DFT results

Formula, Space group, Case, experimental value, Functional, Result
CaRuZn, C2/m, "calcium-site strontium (SrCa), on 1 of 12 sublattice sites", -, r²SCAN, lattice constant a 9.259 Å; lattice constant b 5.481 Å; lattice constant c 5.155 Å; mean distance from the doped site to its 16 nearest neighbours 3.210 Å; change in volume per atom 0.814 %
Rb2NiF5, P4/mmm, -, -, r²SCAN, lattice constant a 5.977 Å; lattice constant c 4.033 Å
Pb3SnS2Se2, P4/mmm, -, -, r²SCAN, lattice constant a 4.263 Å; lattice constant c 12.13 Å; density 7.253 g/cm³; mean distance to the nearest neighbour 2.999 Å; shortest distance between two atoms 2.972 Å
niobium disulfide, P-6m2, -, "NbS2 (P-6m2): a = 3.31 Å (film, 1 layer)", r²SCAN+D3(BJ), lattice constant a 3.333 Å; lattice constant c 24.06 Å